AlB2-type TiB2 (P6/mmm) / LAK / bulk modulus: 263 GPa; vs measured: bulk modulus 246 GPa (ceramic, average over several tests, plate impact tests)
413 MAX phase AlTi4N3 / BEEF-vdW / bulk modulus: 198 GPa; vs measured: bulk modulus 216 GPa (powder, synchrotron X-ray diffraction in a diamond anvil cell to 55 GPa)
ZB GaAs / LAK / bulk modulus: 65 GPa; vs measured: bulk modulus 75.3 GPa (zincblende)
uvarovite (Ca3Cr2Si3O12) / rVV10 / bulk modulus: 150 GPa; vs measured: bulk modulus 164.2 GPa (polycrystal, 300 K, X-ray compression)
hexagonal La2O3 / r2SCANh / bulk modulus: 124 GPa; vs measured: bulk modulus 113 GPa (powder, high-pressure equation of state)
BeTe (F-43m), on the r2SCAN structure / AFQMC, under hydrostatic pressure (remark: in a supercell of 8 atoms, carried to the infinite crystal by the RPA) / bulk modulus: 62 GPa; vs measured: bulk modulus 66.8 GPa (zinc blende (B3), powder, 300 K)
Cs2W3O9(TeO3) (P6_3) / revPBE, Reuss's bound, as under hydrostatic pressure / bulk modulus: 26 GPa
NaCl-type YbP / optB86b-vdW / bulk modulus: 72 GPa; vs measured: bulk modulus 104 GPa (295 K, synchrotron powder X-ray diffraction under pressure)
ScF3 (Pm-3m) / DFT (r2SCAN) / bulk modulus: 101 GPa; vs measured: bulk modulus 60 GPa (powder, high-pressure diffraction in silicone oil)
TmPO4 (I4_1/amd) / PBEsol, Reuss's bound at 300 K, on the crystal relaxed again in that / bulk modulus: 148 GPa; vs measured: bulk modulus 144 GPa (zircon, 300 K, high-pressure XRD)
GdFe3(BO3)4 (R32) / HSE06+D3 / bulk modulus: 187 GPa
δ-MoN (P6_3mc) / RPBE / bulk modulus: 315 GPa; vs measured: bulk modulus 345 GPa (powder, synchrotron X-ray diffraction in a diamond anvil cell)